DFT results

B₂O₁₀Rb₂Sc₂Te (P2₁/c) by G0W0 with spin-orbit coupling → calculated electronic band gap 5.7 eV
PrAgZnAs2 (P3m1) by HSE06 hybrid DFT (remark: 4f levels left out) → calculated electronic band gap 0.5 eV
orthorhombic bismuth metasilicate (Cmc2₁) by HSE06 hybrid DFT → calculated electronic band gap 4.0 eV
HgO₈Re₂ (P3̄m1) by G0W0 with spin-orbit coupling → calculated electronic band gap 5.5 eV
Ga3AlSb4 (P-43m) by DD-r2SCANH with spin-orbit coupling → calculated electronic band gap 0.8 eV
KCuO (I4/mmm) by HSE06 hybrid DFT → calculated electronic band gap 2.8 eV
Hf₃Te₄ (P6₃/m) by r2SCAN meta-GGA → calculated electronic band gap 0.0 eV
wurtsalt N₂ZnZr by HSE06 hybrid DFT → calculated electronic band gap 3.2 eV
InGaBr4 (P2/c) by HSE06 hybrid DFT → calculated electronic band gap 3.5 eV
AsIn₃Se₆ (P1̄) by HSE06+D3 → calculated electronic band gap 1.0 eV
BiIn₃S₄ (Cc) by G0W0 with spin-orbit coupling → calculated electronic band gap 1.2 eV
FeGa₂S₄ (iron thiogallate) (P3̄m1) by vdW-DF-cx → calculated electronic band gap 0.8 eV
BeTa (Cmcm) by r2SCAN meta-GGA → calculated electronic band gap 0.0 eV
Ba₂Bi₅Rb (Cmc2₁) by HSE06 hybrid DFT → calculated electronic band gap 0.3 eV
Bi₂O₆Sr (P3̄1m) by HSE06 hybrid DFT → calculated electronic band gap 2.8 eV; vs experiment: optical gap 2.0 eV (diffuse reflectance)
BiCa₂O₆V (Cmc2₁) by r2SCAN+rVV10 → calculated electronic band gap 3.2 eV
Cs₂UO₄ (cesium monouranate) (I4/mmm) by r2SCAN meta-GGA → calculated electronic band gap 2.1 eV
cubic BaMoO₃ by r2SCAN meta-GGA → calculated electronic band gap 0.0 eV
Ca₂N₂Zn (I4/mmm) by HSE06 hybrid DFT → calculated electronic band gap 1.7 eV; vs experiment: band gap 1.6 eV (crystalline Ca2N2Zn, powder)
AlGeTe (R3̄m) by DD-RSH-CAM with spin-orbit coupling → calculated electronic band gap 1.4 eV
K3NaW2O8 (C2/c) by G0W0 with spin-orbit coupling → calculated electronic band gap 7.8 eV
SrO₂ (strontium peroxide) (Immm) by DD-r2SCANH with spin-orbit coupling → calculated electronic band gap 6.2 eV
Al₃₅As₁₈GeP₁₈ (Pm) by r2SCANh → calculated electronic band gap 0.0 eV
Ag₁₆Cu₈IrP₇Se₃₂ (P1) by HSE06 hybrid DFT → calculated electronic band gap 1.1 eV